Simulation summary

We ran HSE06 on CdBiO2I (space group I4mm) and found that its volume is 20.9 Å³ per atom. When Hf2ZrN (space group Immm) is calculated with SevenNet-l3i5 (machine-learned potential), the volume is 17.6 Å³ per atom. We ran HSE06 on β-Ag2CdI4 (space group I-42m) and found that its volume is 39.9 Å³ per atom. When CoCu (space group P6_3/mmc) is calculated with HSE06, the volume is 11.8 Å³ per atom. When LaAuCu4 (space group F-43m) is calculated with PBEsol, the volume is 15.4 Å³ per atom. When Cs4Li4PoTe3 (space group I4mm) is calculated with PET-MAD-S 1.6 (machine-learned potential), the volume is 35.7 Å³ per atom. When ordered Hf0.5Zr1.5In (space group P-3m1) is calculated with r²SCAN, the volume is 22.2 Å³ per atom. When InGa5Bi6 (space group P3m1) is calculated with PET-OMAD-S (machine-learned potential), the volume is 32.7 Å³ per atom. When Mo3Rh2Cu3 (space group P-4m2) is calculated with HSE06, the volume is 13.7 Å³ per atom. When thortveitite-type Sc2Ge2O7 (+1.5% biaxial strain in the (100) plane) is calculated with MACE-MPA-0+D3(BJ) (machine-learned potential), the volume is 12.8 Å³ per atom. When HfSeTe (space group P3m1) (+3% biaxial strain in the (0001) plane) is calculated with LDA, the volume is 26.4 Å³ per atom. When rock-salt ScN (space group Fm-3m) (+3% uniaxial strain along [111]) is calculated with SCAN, the volume is 11.6 Å³ per atom. In the lab, unstrained ScN (Fm-3m) shows a volume of 10.94 Å³/atom (diffraction). When ordered Ge0.375Si0.625 (space group R3m) (-0.8% uniaxial strain along [0001]) is calculated with GFN1-xTB (tight binding), the volume is 22.7 Å³ per atom. We ran PBEsol on FePd (space group I4_1/amd) (+1% biaxial strain in the (001) plane) and found that its volume is 13.3 Å³ per atom. We ran r²SCAN on Ge3C (space group R3m) and found that its volume is 17.2 Å³ per atom. When WSi3O8 (space group Immm) is calculated with r²SCAN, the volume is 8.7 Å³ per atom.